- Al2Se3 (P-3m1): DFT-LDA average volume per atom 21 A^3/atom; vs observed: Al2Se3 (Cc): volume = 24.63 Å³/atom (diffraction)
- MoTa (Cmmm, No. 65): DFT (PBEsol) compression modulus 243 GPa
- Pt3S2Se4 (C2/m): PBE+D3(BJ) (remark: doubtful) density of electronic states g(E) within roughly 0.2 eV on either side of the Fermi level 0.144 states/eV per atom
- Ga₂PSb (R3m, No. 160): revPBE+D3(BJ) density of electronic states g(E) within roughly 0.2 eV on either side of the Fermi level 0.032 states/eV per atom
- NaMgAs (P4/nmm), at 2 GPa: HSE06@PBE calculated minimum direct band gap 1.978 eV
- Ag3Co3Sn2 (R3m): SevenNet-l3i5 (machine-learned potential) formation energy 0.2 eV per atom
- CdI2-type magnesium bromide, biaxially strained by +1% in the (0001) plane: PBE+D3(BJ) (remark: without LO-TO splitting) highest phonon wavenumber at q = 0 (without LO–TO splitting) 296 cm-1
- NbLiS₃ (R3c, No. 161), biaxially strained by +1.5% in the (0001) plane: DFT (PBE) calculated minimum direct band gap 1.030 eV
- Sc₂AlLaO₆ (P3̄m1, No. 164): SevenNet-0 (machine-learned potential) (remark: without LO-TO splitting) highest phonon wavenumber at q = 0 (without LO–TO splitting) 637 cm-1
- zincblende aluminum arsenide (F4̄3m, No. 216), +2.4% uniaxial deformation along [001]: DFT (PBE) lowest zone-center optical phonon frequency (negative if imaginary) 341.2 cm-1, average high-frequency dielectric constant 9.633, mean long-wavelength refractive index 3.104; vs observed: unstrained AlAs (F-43m): electronic permittivity = 8.16, refractive index = 3.2 (300 K)
- Al₂Ga₄InYN₈ (Pm, No. 6), +2.4% uniaxial deformation along [100]: DFT (PBE) calculated minimum direct band gap 1.441 eV
- zirconium(IV) sulfide (P3̄m1, No. 164), (0001)-plane biaxial strain: -1.5%, cell clamped out of plane: TASK effective mass of electrons 0.56 m₀
- beta-dipotassium carbonate (C2/c, No. 15), +0.5% uniaxial deformation along [010]: DFT (PBE) E(ε) − E(0) 0.056 meV/atom, stress along the uniaxial loading direction (positive for tension) 0.247 GPa
- Cu₄ScY₃ (Im3̄m, No. 229), biaxially strained by +3% in the (001) plane: DFT (PBEsol) (remark: doubtful: the k-mesh, or the interpolation on it, may be too coarse) density of electronic states g(E) within roughly 0.2 eV on either side of the Fermi level 0.664 states/eV per atom
- PbSiGe₂ (P4̄m2, No. 115): r2SCAN meta-GGA density 6.084 g/cm3, mean nearest-neighbour (NN) spacing 2.513 Å, lattice parameter a 4.154 Å, lattice constant c 6.020 Å, average distance from the Pb site to its 4 nearest neighbors 2.683 Å
- GaIn₃P₄ (P4̄3m, No. 215): MACE-MPA-0+D3(BJ) (machine-learned potential) formation energy -0.2 eV per atom
- stranskiite (Zn₂CuAs₂O₈), (010)-plane biaxial strain: +2.25%, cell clamped out of plane: DFT (PBEsol) largest local spin magnetic moment μ_spin 0.591 μB, E(ε) − E(0) 6.596 meV/atom, half-trace of the in-plane stress tensor (compression negative) 4.039 GPa
- NiZr (P4/mmm, No. 123), P = 7.5 GPa: DFT (PBEsol) density 8.206 g/cm3, mean nearest-neighbour (NN) spacing 2.701 Å, minimum nearest-neighbour distance for Ni 2.701 Å
- CuPb₂B₂O₆ (R3̄m, No. 166), P = 12 GPa: DFT (PBE) average volume per atom 11 A^3/atom
- AlTlMg₂Cl₈ (Cmmm, No. 65): DFT (PBEsol) density 3.028 g/cm3, mean nearest-neighbour (NN) spacing 2.386 Å, lattice parameter a 7.865 Å, unit-cell edge length b 9.237 Å, lattice constant c 8.508 Å, first-shell ⟨d⟩ at the Cl site 2.729 Å
- AlAgSSe (Cc, No. 9): DFT (PBEsol) reciprocal of the direction-averaged inverse hole effective mass 0.437 m₀
- BaSnHf2O6 (P4/mmm): DFT (PBE) formation energy -2.9 eV per atom
- Ga₃P₂As (Imm2, No. 44), -2.4% uniaxial deformation along [001]: HSE06@PBE calculated minimum direct band gap 1.849 eV
- thortveitite-type cadmium pyroarsenate: DFT (PBEsol) calculated minimum direct band gap 2.008 eV
- Zn6SeTe5 (P3m1), -2% uniaxial strain along [1-100]: Stillinger-Weber (force field) average volume per atom 27 A^3/atom
- GeBiInTe₄, free-standing 2D crystal, +1% in-plane biaxial strain: DFT-LDA (remark: doubtful) electron affinity (EA) 4.8 eV
- θ-dinickel silicide: DFT-LDA (remark: doubtful: the average over energy may be far from the value at the Fermi level itself, and can even change the other way) density of electronic states g(E) within roughly 0.2 eV on either side of the Fermi level 0.538 states/eV per atom
- Ti₂Sr₂As₂OF₂ (I4/mmm, No. 139): BLYP average volume per atom 19 A^3/atom
- Mo₄SSe₇ (Cm, No. 8), +1.6% uniaxial deformation along [010]: PBE+D3(BJ) calculated minimum direct band gap 1.178 eV
- Ag₂H₆SeSO₁₀ (P1, No. 1): r2SCAN meta-GGA effective mass of electrons 0.56 m₀
- beta-GaS (P63/mmc), -1.5% uniaxial strain along [1-100]: PBE+D3(BJ) static dielectric constant κ 9; vs observed: unstrained GaS (P63/mmc): static permittivity = 8.63 (average over crystal directions)
- MgCdZn2O4 (Imm2): DFT-LDA (remark: doubtful: the cells may differ in a second way, such as a distortion that only some of them made, so their differences needn't come from the stated change) reciprocal of the direction-averaged inverse hole effective mass 1.181 m₀, E − E(P4/mmm ordering) -4.702 meV/atom